Benchmark for Cu6Sn5 (C2/c)

### Formation energy
| source | value | notes |
|---|---|---|
| DFT-PBE | -0.014 eV/atom | calculated |
| MS2 | -0.041 eV/atom | calculated |
| B3LYP | 0.092 eV/atom | calculated |
| optB86b-vdW | -0.026 eV/atom | calculated |
| rVV10 | 0.006 eV/atom | calculated |
| vdW-DF2 | 0.086 eV/atom | calculated |
| PBE0 | -0.015 eV/atom | calculated |
| DFT-HSE06 | -0.022 eV/atom | calculated |
| BLYP | 0.089 eV/atom | calculated |
| optB88-vdW | -0.005 eV/atom | calculated |
| DFT (LDA) | -0.04 eV/atom | calculated |
| HSE06+D3 | -0.061 eV/atom | calculated |
| vdW-DF-cx | -0.034 eV/atom | calculated |
| DFT-r2SCAN | 0.019 eV/atom | calculated |
| experiment | -77.4 kJ/mol, or -0.07293 eV/atom | formation enthalpy, η', 298 K |

### Volume
| source | value | notes |
|---|---|---|
| vdW-DF3-opt2 | 17.97 Å³/atom | calculated |
| optB88-vdW | 18.45 Å³/atom | calculated |
| B3LYP | 19.17 Å³/atom | calculated |
| r2SCAN+rVV10 | 17.4 Å³/atom | calculated |
| optB86b-vdW | 17.93 Å³/atom | calculated |
| PET-OMat-S (machine-learned potential) | 18.3 Å³/atom | calculated |
| DFT-PBE | 18.38 Å³/atom | calculated |
| OFR2 | 17.41 Å³/atom | calculated |
| RPBE | 19 Å³/atom | calculated |
| DFT-r2SCAN | 17.66 Å³/atom | calculated |
| PBE0 | 17.88 Å³/atom | calculated |
| DFT (LDA) | 16.79 Å³/atom | calculated |
| vdW-DF-cx | 17.6 Å³/atom | calculated |
| DFT-HSE06 | 17.97 Å³/atom | calculated |
| experiment | 17.78 Å³/atom | diffraction |

### Thermal expansion at 300 K
| source | value | notes |
|---|---|---|
| r2SCAN, quasi-harmonic to first order | 17.8 10⁻⁶/K | calculated |
| DFT-r2SCAN | 18.1 10⁻⁶/K | calculated |
| experiment | 16.3 10⁻⁶/K | η, monoclinic, 298 to 333 K |

### Poisson's ratio
| source | value | notes |
|---|---|---|
| vdW-DF3-opt2 | 0.313 | calculated |
| r2SCAN+D3 | 0.301 | calculated |
| r2SCANh | 0.28 | calculated |
| DFT-PBE | 0.31 | calculated |
| DFT-HSE06 | 0.284 | calculated |
| HSEsol | 0.285 | calculated |
| DFT-PBEsol | 0.311 | calculated |
| revPBE | 0.307 | calculated |
| DFT-r2SCAN | 0.3 | calculated |
| optB88-vdW | 0.319 | calculated |
| PBE+D3 | 0.307 | calculated |
| BEEF-vdW | 0.303 | calculated |
| DFT (LDA) | 0.311 | calculated |
| PBE0 | 0.254 | calculated |
| experiment | 0.31 | ultrasonic pulse-echo |

### Young's modulus
| source | value | notes |
|---|---|---|
| DFT-PBEsol | 110 GPa | calculated |
| revPBE+D3 | 119 GPa | calculated |
| DFT-PBE | 91.7 GPa | calculated |
| PBE+D3 | 109 GPa | calculated |
| DFT (LDA) | 121 GPa | calculated |
| B3LYP | 76.2 GPa | calculated |
| HSE06+D3 | 140 GPa | calculated |
| DFT-r2SCAN | 110 GPa | calculated |
| AM05 | 115 GPa | calculated |
| rVV10 | 83.9 GPa | calculated |
| PBE0 | 129 GPa | calculated |
| DFT-HSE06 | 109 GPa | calculated |
| r2SCAN+rVV10 | 120 GPa | calculated |
| HSEsol | 123 GPa | calculated |
| experiment | 112.3 GPa | η, monoclinic |
| experiment | 85.56 GPa | 293 K, static compression test |
| experiment | 130 GPa | nanoindentation |
| experiment | 94.4 GPa | ultrasonic pulse-echo |

### Resistivity at 300 K
| source | value | notes |
|---|---|---|
| DFT-PBEsol | 11 μΩ cm | calculated |
| experiment | 17.5 μΩ cm | polycrystal, 295 K, van der Pauw |